Simulation summary

| Crystal | Symmetry | Case | Functional | Remark | Result | lab value |
|---|---|---|---|---|---|---|
| B2AsBi | #160 | - | GGA-PBEsol | - | heat of formation 0.5 eV/atom | - |
| γ-gallium selenide | - | ε = +1.5% along [11-20], all other strain components zero | rev-vdW-DF2 | - | theoretical VBM–CBM gap 0.5 eV | unstrained GaSe (R3m): band gap = 2.0 eV |
| Pd6In | #148 | - | HSE06 hybrid DFT | - | heat of formation -0.3 eV/atom | - |
| Sc4GeTe3 | #221 | - | DFT-LDA | - | mean atomic volume 23 A^3/atom | - |
| Ba7Bi3N2 | #139 | - | SevenNet-l3i5 (machine-learned potential) | without LO-TO splitting | highest-frequency Γ mode without LO–TO splitting 153 cm⁻¹ | - |
| CoRhNi4Al8 | P2/m | - | r2SCAN meta-GGA | - | average DOS within approximately ±0.4 eV of the Fermi level 0.235 states/eV per atom | - |
| pre-perovskite PbTiO3 | I4/m | -3.6% uniaxial strain along [001] | MACE-MPA-0 (machine-learned potential) | - | strain energy 7.719 meV atom⁻¹; σ (uniaxial, tension positive) -4.311 GPa | - |
| HfFe2Pd9 | P4/mmm | +1% biaxial strain in the (110) plane | GGA-PBEsol | - | perpendicular strain ε_⊥ along the (110) normal -0.791 % | - |
| Nb2SC MAX phase | - | - | MS2 | - | average DOS within approximately ±0.2 eV of the Fermi level 0.401 states/eV per atom | - |
| Zr3As | #82 | - | PET-OMat-S (machine-learned potential) | without LO-TO splitting | highest-frequency Γ mode without LO–TO splitting 236 cm⁻¹ | - |
| Cd3S2Te | #9 | - | GGA-PBEsol | doubtful: it relaxed to a cell whose proportions differ from the given one's by over 8% | energy per atom referenced to the Imm2 atomic arrangement -1.874 meV atom⁻¹ | - |
| BaAgNiAl5 | #12 | +0.75% uniaxial strain parallel to [010] | r2SCAN meta-GGA | - | mean atomic volume 20 A^3/atom | - |
| ZrMnGe | I4/mmm | +2.25% uniaxial strain along [001] | GGA-PBEsol | - | lattice parameter a 3.730 Å; cell length c 13.85 Å; ρ 7.541 g cm⁻³; nearest-neighbor distance averaged over all atoms 2.575 Å; smallest first-neighbour distance of zirconium 2.727 Å; largest Zr–ligand distance in the first coordination shell 3.005 Å | - |
| MgYNO | #29 | - | r2SCAN meta-GGA | - | heat of formation -2.4 eV/atom | - |
| Tl2Ti2O7 | #12 | - | HSE06 hybrid DFT | - | heat of formation -2.0 eV/atom | - |
| ordered CuGaSe0.5Te1.5 | #1 | - | vdW-DF3-opt1 | - | theoretical VBM–CBM gap 0.2 eV | - |